When Fe3Co5 [Pmm2, #25] (+1.6% biaxial strain parallel to (010)) is calculated with DFT (LDA) (remark: doubtful), the net magnetization is 0.93 μB/atom.
When Ca5Cr2BiO10 [I4/mmm, #139] is calculated with PBE+U, the net magnetization is 0.00 μB/atom.
We ran HSEsol on InFeO3 [Pm-3m] and found that its net magnetization is 0.90 μB/atom.
We ran PBE+U on Rb2InNiF6 [Fm-3m] and found that its net magnetization is 0.12 μB/atom.
We ran DFT-PBE on YbReMnSb2 [P3m1, #156] (under 1 GPa) (remark: 4f moments left out) and found that its net magnetization is 0.46 μB/atom.
When CoAu2Ag [C2/m, #12] (uniaxially strained by -0.8% along [100]) is calculated with DFT-PBEsol, the net magnetization is 0.43 μB/atom.
We ran DFT (LDA) on MnGaSe2I [P2/m, #10] (remark: not the ground state) and found that its net magnetization is 0.86 μB/atom.
When Ru3Co2Ni [P-3m1, #164] is calculated with DFT-PBEsol, the net magnetization is 0.49 μB/atom.
We ran DFT (LDA) on ZrMoSe4 [P2/m, #10] and found that its net magnetization is 0.00 μB/atom.
When cubic perovskite strontium ferrate(IV) (ferromagnetically ordered) is calculated with DFT-PBEsol, the net magnetization is 0.69 μB/atom. Experimentally, SrFeO3 (Pm-3m) has a saturation moment per atom of 0.7 μB (in a saturating field, 4 K, pulsed-field magnetization along [111]).
When manganese diboride [P6/mmm, #191] (+0.75% biaxial strain parallel to (0001)) is calculated with AM05, the net magnetization is 0.00 μB/atom. In experiments on unstrained MnB2 (P6/mmm), the saturation moment per atom is 0.19 μB (per Mn atom, corrected for Mn3B4 impurity).
We ran PBE+U on BiCo3F12 [Im-3m] and found that its net magnetization is 0.25 μB/atom.
When BiRuLa2O6 [R3] (at 2.5 GPa) is calculated with SCAN, the net magnetization is 0.10 μB/atom.
When MnNiO2 [Fd-3m, #227] is calculated with PW91 (remark: not the ground state), the net magnetization is 1.57 μB/atom.
When Mn3Co3Ge2 [Amm2, #38] is calculated with r²SCAN+rVV10, the net magnetization is 1.93 μB/atom.
When GdNi2Ge [P63/mmc] is calculated with PBE+U, the net magnetization is 1.83 μB/atom.